DFT results

Al2AsSb (space group P-4m2), ε_biax = -2% in the (001) plane; MACE-MPA-0 (machine-learned potential); V/N 25.9 Å³/atom
Mg2Ag3In3 (space group P-6m2); PET-OMat-S (machine-learned potential); V/N 21.0 Å³/atom
GeSi2 (space group C2/c), ε_biax = -3.6% in the (001) plane; PBE; V/N 20.2 Å³/atom
PtPd4NiSi3 (space group Pm); SevenNet-0 (machine-learned potential) (remark: doubtful: it relaxed to a cell whose proportions differ from the given one's by over 8%); V/N 14.4 Å³/atom
GaYGe (space group P-62m); PBEsol; V/N 20.0 Å³/atom
Ta2S5 (space group Pmmn); MACE-MPA-0 (machine-learned potential) (remark: doubtful: it relaxed to a cell whose proportions differ from the given one's by over 8%); V/N 30.4 Å³/atom
LiInO (space group P4222), P = 2 GPa; SevenNet-0 (machine-learned potential); V/N 16.3 Å³/atom
Al4GaSb5 (space group R3m); LDA; V/N 28.3 Å³/atom
K2NiF4-type HfSr2O4; CHGNet 0.3.0 (machine-learned potential); V/N 15.5 Å³/atom
AlGaSb2 (space group P-4m2); PBE+D3(BJ); V/N 29.0 Å³/atom
SnCsI2Br (space group Imma), C2/m site ordering; r²SCAN; V/N 45.3 Å³/atom
MoRu6Si6 (space group P6/mmm); PBEsol; V/N 13.9 Å³/atom
AuAgF4 (space group I4/mcm), ε_biax = +2% in the (001) plane; PET-OMat-S+D3(BJ) (machine-learned potential); V/N 15.4 Å³/atom; vs experimental value: unstrained AuAgF4 (I4/mcm): volume = 15.12 Å³/atom (diffraction)
AlB2N3 (space group Cm), ε_biax = -2.4% in the (001) plane; rev-vdW-DF2; V/N 8.8 Å³/atom
CrNbO4 (space group I-4m2), +0.5% biaxial strain in the (110) plane; PBEsol; V/N 11.9 Å³/atom
CGeSi14 (space group P-42m); PBE; V/N 19.1 Å³/atom